* Sr2VGeO6 (space group Fm-3m), +2.25% [001]/[110] shear strain: PET-OMat-S (machine-learned potential) energy relative to the unstrained cell 1.680 meV/atom, shear stress 2.430 GPa
* Ti2TaNbCo4Al4 (space group Cm): DFT-r2SCAN volume 14 Å³/atom
* ScTiHf2Pd12 (space group I4/mmm), uniaxially strained by -0.5% along [100]: DFT-r2SCAN volume 15 Å³/atom
* Ta2Re2Se5Te3 (space group P3m1): rev-vdW-DF2 net magnetic moment 0.0 μB/atom
* Gadox (Gd2O2S), +2.25% (11-20) biaxial strain, out-of-plane dimension fixed: DFT-r2SCAN largest spin moment on one atom 6.756 μB; vs experiment: unstrained Gd2O2S (P-3m1): ordered moment 6.78 μB (powder, for Gd, 1.8 K, magnetisation plateau above 12 T)
* Mg2Pb (space group Fm-3m): r2SCAN+D3(BJ) (remark: doubtful: it includes the strain energy of another functional's geometry) formation energy -0.2 eV/atom; vs experiment: formation enthalpy -52.72 kJ/mol
* Cd7ZnSeTe7 (space group R3m): DFT (LDA) (remark: doubtful: it includes the strain energy of another functional's geometry) formation energy -0.3 eV/atom
* Pd3Co7 (space group C2/m): EAM (force field) (remark: without LO-TO splitting) highest zone-center phonon frequency 273 cm-1
* Nb3MnO6 (space group P6_322): DFT-HSE06 largest spin moment on one atom 4.542 μB
* MoS2 (space group P-6m2), +3% biaxial strain in the (0001) plane: DD-RSH-CAM theoretical band gap 1.1 eV
* Ti2RuNiBi2 (space group I-42d), same cell size and shape as Ti2RuNiSb2: BLYP mean electron effective mass 0.93 m_e
* La2NiCdO6 (space group R3), ordered R3 structure with 43% unlike-atom pairs: DFT-r2SCAN volume 13 Å³/atom